{"compound": "ordered Ge₁.₅Si₁.₅N₄", "space_group": "C2", "method": "MACE-MPA-0 (machine-learned potential)", "remark": "without LO-TO splitting", "ω_max(Γ) [cm-1]": 890}
{"compound": "ordered Sn₀.₅Ge₀.₅S", "space_group": "P4/nmm", "method": "LDA", "remark": "without LO-TO splitting", "ω_max(Γ) [cm-1]": 248}
{"compound": "Al2Cu", "space_group": "P-3m1", "system": "+3% biaxial strain in the (11-20) plane", "method": "GGA-PBE", "remark": "without LO-TO splitting", "ω_max(Γ) [cm-1]": 305}
{"compound": "galena (PbS)", "space_group": "Fm3̄m", "system": "ε_[001] = +1.2%, uniaxial", "method": "GGA-PBEsol", "remark": "without LO-TO splitting", "ω_max(Γ) [cm-1]": 79, "experiment": "unstrained PbS (Fm-3m): highest zone-centre phonon 65.04 cm⁻¹ (300 K, zone-centre TO phonon)"}
{"compound": "BAl₅N₆", "space_group": "R32", "method": "GGA-PBE", "remark": "without LO-TO splitting", "ω_max(Γ) [cm-1]": 978}
{"compound": "C", "system": "2D sheet, in-plane uniaxial ε = +2.4%, ⊥ shortest lattice translation", "method": "GGA-PBE", "remark": "without LO-TO splitting", "ω_max(Γ) [cm-1]": 1541}
{"compound": "CdHg3Se4", "space_group": "P-43m", "system": "-1% biaxial strain in the (001) plane", "method": "Stillinger-Weber (force field)", "remark": "without LO-TO splitting", "ω_max(Γ) [cm-1]": 235}
{"compound": "BaPd₂P₂", "space_group": "P4/mmm", "system": "at 1 GPa", "method": "CHGNet 0.3.0 (machine-learned potential)", "remark": "without LO-TO splitting", "ω_max(Γ) [cm-1]": 287}
{"compound": "WC-type TaN", "system": "ε_[0001] = +2.4%, uniaxial", "method": "r²SCAN", "remark": "without LO-TO splitting", "ω_max(Γ) [cm-1]": 508}
{"compound": "InGaAlSb₃", "space_group": "P3m1", "method": "GGA-PBEsol", "remark": "without LO-TO splitting", "ω_max(Γ) [cm-1]": 314}
{"compound": "FeNi9", "space_group": "P-6m2", "method": "PET-OMat-S (machine-learned potential)", "remark": "without LO-TO splitting", "ω_max(Γ) [cm-1]": 296}
{"compound": "ordered Ge₀.₇₅Si₀.₂₅", "space_group": "P3m1", "system": "+1.8% shear, axes [11̄00] and [0001]", "method": "Tersoff (force field)", "remark": "without LO-TO splitting", "ω_max(Γ) [cm-1]": 431}
{"compound": "CdSiN₂", "space_group": "R3m", "method": "PET-OMat-S (machine-learned potential)", "remark": "without LO-TO splitting", "ω_max(Γ) [cm-1]": 1039}
{"compound": "PbCdF₄", "space_group": "P4/mmm", "method": "GGA-PBE", "remark": "without LO-TO splitting", "ω_max(Γ) [cm-1]": 352}
{"compound": "Zr₂Ta₃C₅", "space_group": "R3̄m", "method": "MACE-MPA-0 (machine-learned potential)", "remark": "without LO-TO splitting", "ω_max(Γ) [cm-1]": 656}
{"compound": "Al₂ScN₃", "space_group": "P3m1", "system": "ε = +4.5% along [11̄00], all other strain components zero", "method": "GGA-PBEsol", "remark": "without LO-TO splitting", "ω_max(Γ) [cm-1]": 767}
{"compound": "PtCu₂", "space_group": "P3̄m1", "method": "GGA-PBE", "remark": "without LO-TO splitting", "ω_max(Γ) [cm-1]": 235}
{"compound": "NbSe₂", "system": "2D sheet, biaxially strained in plane by +1.5%", "method": "GGA-PBE", "remark": "without LO-TO splitting", "ω_max(Γ) [cm-1]": 274}
{"compound": "TiWN2", "space_group": "Pmm2", "method": "r²SCAN", "remark": "doubtful: differences from other cells or methods may come from unequal k-meshes, smearings or other settings; without LO-TO splitting", "ω_max(Γ) [cm-1]": 635}
{"compound": "Ag3PO4", "space_group": "P-43n", "method": "r²SCAN", "remark": "without LO-TO splitting", "ω_max(Γ) [cm-1]": 973}
{"compound": "rock-salt InSb", "space_group": "Fm-3m", "method": "SevenNet-0 (machine-learned potential)", "remark": "without LO-TO splitting", "ω_max(Γ) [cm-1]": 49, "experiment": "InSb (zincblende, F-43m): highest zone-centre phonon 179.6 cm⁻¹ (300 K, polarized micro-Raman)"}
{"compound": "InGaPAs", "space_group": "P3m1", "method": "optB88-vdW", "remark": "without LO-TO splitting", "ω_max(Γ) [cm-1]": 309}
{"compound": "TiSiC₂", "space_group": "P3m1", "method": "GGA-PBEsol", "remark": "without LO-TO splitting", "ω_max(Γ) [cm-1]": 804}
{"compound": "ZrSn₃S₈", "space_group": "R3̄m", "system": "+1.5% (0001) biaxial strain, out-of-plane dimension fixed", "method": "r²SCAN", "remark": "without LO-TO splitting", "ω_max(Γ) [cm-1]": 328}